Calculated properties

We ran r²SCAN+U on MgMn2O4 (space group I41/amd) and found that its cell volume per atom is 10.9 Å³/atom. Experimentally, it has a volume of 10.88 Å³/atom (diffraction). We ran r2SCAN on Nb₇O₁₇ (space group P4̄m2, no. 115) and found that its total magnetic moment per atom is 0.00 μB per atom. When ZrAs₂Se₅ (space group P1̄, no. 2) is calculated with r²SCAN+rVV10, the cell volume per atom is 26.2 Å³/atom. When Ho2Fe2Ge2C (space group C2/m) is calculated with r2SCAN, the density is 8.71 g cm⁻³, the E_hull (compound itself excluded from the hull) is -38 meV per atom and the density of states at the Fermi level is 0.28 per eV per atom. When MgRu₂O₆ (space group Pbcn, no. 60) is calculated with r²SCAN+rVV10, the incompressibility is 175 GPa. When Co3Cu2H3 (space group I4/mmm) is calculated with r2SCAN, the formation enthalpy is 0.10 eV atom⁻¹. We ran r2SCAN on CsCl-type MnNi and found that its density is 7.58 g cm⁻³, its E_hull (compound itself excluded from the hull) is -65 meV per atom, its energy of cohesion is 4.23 eV atom⁻¹ and its density of states at the Fermi level is 0.51 per eV per atom. When K4Mg2OsTaO6F6 (space group P4/nmm) is calculated with r²SCAN+rVV10, the cell volume per atom is 12.3 Å³/atom.